Computed values

Calculations on gamma-TiAl (space group P4/mmm) (+1.5% biaxial strain in the (001) plane) with optB88-vdW yield a volume per atom of 16.3 A^3/atom.
With DFT (PBEsol), we obtain for tetragonal TiZr2TaN4 (space group P4/mmm) a volume per atom of 10.9 A^3/atom.
In the lab, unstrained CuSn (P63/mmc) shows a volume of 19.33 Å³/atom (diffraction). Calculations on NiAs-type CuSn (biaxially strained by -2.4% in the (0001) plane) with DFT (r2SCAN) yield a volume per atom of 18.0 A^3/atom.
Experiment gives unstrained Ca3BN3 (P4/mmm) a volume of 14.78 Å³/atom (diffraction). Calculations on tetragonal Ca3BN3 (space group P4/mmm) (biaxially strained by -1.2% in the (001) plane) with SevenNet-l3i5 (machine-learned potential) yield a volume per atom of 14.6 A^3/atom.
In the lab, unstrained Ga (Cmce) shows a volume of 19.59 Å³/atom (diffraction). Calculations on Ga-I (+0.5% [100] uniaxial strain) with DFT (PBEsol) yield a volume per atom of 19.1 A^3/atom.
Experiment gives KZnF3 (Pm-3m) a volume of 13.29 Å³/atom (diffraction). With DFT (PBEsol), we obtain for perovskite KZnF3 (space group Pm-3m) a volume per atom of 13.3 A^3/atom.
In experiments on unstrained Na2Se (Fm-3m), the volume is 26.31 Å³/atom (diffraction). With DFT (PBEsol), we obtain for antifluorite Na2Se (space group Fm-3m) (-0.5% biaxial strain in the (111) plane) a volume per atom of 25.7 A^3/atom.
In the lab, Ca2PI (R-3m) shows a volume of 29.75 Å³/atom (diffraction). Calculations on rhombohedral Ca2PI (space group R-3m) with DFT (LDA) yield a volume per atom of 27.8 A^3/atom.